First-principles data

1. PdFeCl4 (I-4, #82): HSE06 calculated maximum bandgap in the neighbourhood of the Fermi energy 2.266 eV, calculated highest occupied to lowest unoccupied eigenvalue gap 2.266 eV, largest single-site spin moment (m_max) 3.621 μ_B
2. HfSe3 (P21/m), Mg substituting for Hf, 6.25% Mg: CAM-B3LYP (remark: doubtful) calculated maximum bandgap in the neighbourhood of the Fermi energy 1.981 eV, calculated highest occupied to lowest unoccupied eigenvalue gap 1.981 eV; vs measured: undoped HfSe3 (P21/m): band gap = 1.02 eV
3. ZnInF5 (C2/c, #15), Se-for-F substitution (site 1 of 3), 1 in every 20 substituted: HSE06 calculated maximum bandgap in the neighbourhood of the Fermi energy 2.485 eV, calculated highest occupied to lowest unoccupied eigenvalue gap 2.485 eV, total magnetization of the cell 1 μ_B, largest single-site spin moment (m_max) 0.642 μ_B
4. HgZn3O4 (Pmn2_1, #31), Al-for-Hg substitution, 1 in every 4 substituted: r²SCAN calculated maximum bandgap in the neighbourhood of the Fermi energy 0.315 eV, calculated highest occupied to lowest unoccupied eigenvalue gap 0.000 eV
5. Ga3NP2 (R3, #146): PBE0 calculated maximum bandgap in the neighbourhood of the Fermi energy 1.029 eV, calculated highest occupied to lowest unoccupied eigenvalue gap 1.029 eV
6. SnF3 (C2/c, #15), Cl-for-F substitution (site 1 of 3), 1 in every 36 substituted: vdW-DF-cx calculated maximum bandgap in the neighbourhood of the Fermi energy 2.957 eV, calculated highest occupied to lowest unoccupied eigenvalue gap 2.957 eV
7. SnTeS4, Bi-for-Sn substitution in a sheet, 1 in every 12 substituted: HSE06 calculated maximum bandgap in the neighbourhood of the Fermi energy 1.377 eV, largest single-site spin moment (m_max) 0.055 μ_B
8. GaAl2P3 (P3m1, #156), neutral Al on the P site (site 2 of 6), supercell size: 48 atoms: PBEsol (remark: doubtful) calculated maximum bandgap in the neighbourhood of the Fermi energy 0.327 eV
9. ZnS (P3m1, #156), As-for-Zn substitution (site 1 of 8), 1 in every 24 substituted: PBEsol calculated maximum bandgap in the neighbourhood of the Fermi energy 1.367 eV, calculated highest occupied to lowest unoccupied eigenvalue gap 0.000 eV; vs measured: ZnS (sphalerite, F-43m): band gap = 3.8 eV (p-type)
10. monoclinic ZrO2, Ga-for-Zr substitution, 1 in every 8 substituted: TM calculated maximum bandgap in the neighbourhood of the Fermi energy 3.470 eV, calculated highest occupied to lowest unoccupied eigenvalue gap 0.000 eV; vs measured: undoped ZrO2 (P21/c): band gap = 5.5 eV
11. In5Al3Sb8 (Pm, #6): HSE06 calculated maximum bandgap in the neighbourhood of the Fermi energy 0.886 eV, calculated highest occupied to lowest unoccupied eigenvalue gap 0.886 eV
12. Mg3MnO4 (Cmmm, #65), neutral Mn vacancy, supercell size: 32 atoms: HSE06 calculated maximum bandgap in the neighbourhood of the Fermi energy 1.603 eV, calculated highest occupied to lowest unoccupied eigenvalue gap 1.353 eV, total magnetization of the cell 5 μ_B, largest single-site spin moment (m_max) 4.543 μ_B
13. In4S3Se3 (Cm), Br substituting for Se (site 2 of 3), 1 in 9: HSE06 calculated maximum bandgap in the neighbourhood of the Fermi energy 1.610 eV, calculated highest occupied to lowest unoccupied eigenvalue gap 0.000 eV
14. ScInS3, two-dimensional crystal: OFR2 calculated maximum bandgap in the neighbourhood of the Fermi energy 2.031 eV, calculated highest occupied to lowest unoccupied eigenvalue gap 2.031 eV
15. tetragonal scheelite BiVO4, Ag-for-Bi substitution, 1 in every 4 substituted: r²SCAN calculated maximum bandgap in the neighbourhood of the Fermi energy 2.050 eV, calculated highest occupied to lowest unoccupied eigenvalue gap 0.458 eV
16. Rb4KI5 (Immm), neutral I vacancy (site 3 of 3), 30-atom cell: HSE06 calculated maximum bandgap in the neighbourhood of the Fermi energy 3.769 eV, calculated highest occupied to lowest unoccupied eigenvalue gap 0.352 eV, total magnetization of the cell 1 μ_B, largest single-site spin moment (m_max) 0.025 μ_B